Simulation summary

Crystal  Space group  Case  Functional  Remark  Volume [Å³/atom]  experiment
MnNiAl2  P4/mmm  -  DFT (LDA)  -  11.7  -
monoclinic K₂AlInSb₂  Cm, No. 8  superlattice period 3 + 3  PET-OMAD-S (machine-learned potential)  -  33.8  -
tetragonal Hf₂Fe₂Ir₂AlGa  P-4m2, No. 115  superlattice period 2 + 2  DFT-PBEsol  -  14.3  -
L21 TaCo₂Al  -  -  DFT-r2SCAN  -  13.0  -
orthorhombic SrPd₂Al  Pmmn, No. 59  -  DFT-PBEsol  -  21.6  -
orthorhombic AgNi  Cmmm, No. 65  -  WC  -  13.7  -
Cs2AuCuTeSe  Cm  1 + 1 superlattice  DFT-r2SCAN  -  41.2  -
tetragonal Nb₂Ru₄TiAl  P4/mmm, No. 123  superlattice period 1 + 1  revTPSS  -  14.8  -
YSiGe  P2/c  2 + 2 superlattice  PET-OMat-S (machine-learned potential)  -  20.6  -
LiYbAg2Sb2  P-3m1  -  PET-OMat-S (machine-learned potential)  -  22.0  -
tetragonal MnCuCo₄Sn₂  P4/mmm, No. 123  superlattice period 1 + 1  HSE03  doubtful: it relaxed to a cell whose proportions differ from the given one's by over 8%  15.0  -
tetragonal Fe₃CoAl₂In₂  P4mm, No. 99  superlattice period 2 + 2  DFT-PBEsol  -  13.3  -
orthorhombic Sc₂Zr₃Ti₃P₄  Pmm2, No. 25  superlattice period 1 + 1  DFT-HSE06  -  16.9  -
orthorhombic AgAuCu₂Co₂Sn₂  Pmmm, No. 47  superlattice period 1 + 1  DFT-PBEsol  -  14.5  -
MgPb2SnSe2S2  P21/m  2 + 2 superlattice  DFT-r2SCAN  -  25.4  -
orthorhombic Mo₂NiPt  Pmm2, No. 25  superlattice period 3 + 3  SevenNet-0 (machine-learned potential)  -  14.4  -
orthorhombic HgCu₂SbSe₂S₂  Fmm2, No. 42  superlattice period 1 + 1  WC  -  23.2  -
Rb2MnBr4  I4/mmm  -  DFT (LDA)  not the ground state  31.1  -
monoclinic Sn₃Pb₃Se₂Te₄  Pm, No. 6  -  DFT-HSE06  -  32.1  -
cubic TiTcNiAl  F-43m, No. 216  -  DFT-r2SCAN  -  13.4  -
L12 SnNi₃  Pm-3m, No. 221  -  MACE-MPA-0 (machine-learned potential)  -  12.9  volume = 13.03 Å³/atom (diffraction)
tetragonal Bi₂VSbO₈  I-4, No. 82  superlattice period 1 + 1  DFT-r2SCAN  -  13.2  -
cubic TiTaNbCo  F-43m, No. 216  -  DFT-HSE06  -  15.2  -
cubic CdCoNiIn  F-43m, No. 216  -  DFT (LDA)  not the ground state  14.0  -
orthorhombic indium(II) selenide  Pnnm, No. 58  -  DFT-PBEsol  doubtful: it relaxed to a cell whose proportions differ from the given one's by over 8%  25.5  -
tetragonal BaPtRuGe₂  I-4m2, No. 119  -  DFT-PBEsol  -  20.8  -
hexagonal MnAl₂Ga  P6₃/mmc, No. 194  -  DFT-r2SCAN  doubtful  15.0  -
trigonal PdPt₂NiSiGe  P3m1, No. 156  superlattice period 1 + 1  DFT-r2SCAN  -  14.6  -
Ag2Cd2InGa  Pm  -  DFT-PBEsol  -  19.3  -
monoclinic Ca₂MoWO₈  P2/c, No. 13  superlattice period 2 + 2  PET-OMat-S (machine-learned potential)  -  13.5  -
tetragonal nickelous oxide  P4₂/mmc, No. 131  -  DFT-PBEsol  -  9.6  NiO (Fm-3m): volume = 9.11 Å³/atom (diffraction)
hexagonal AgHgGa₂O₄  P-6m2, No. 187  -  DFT-r2SCAN  -  12.6  -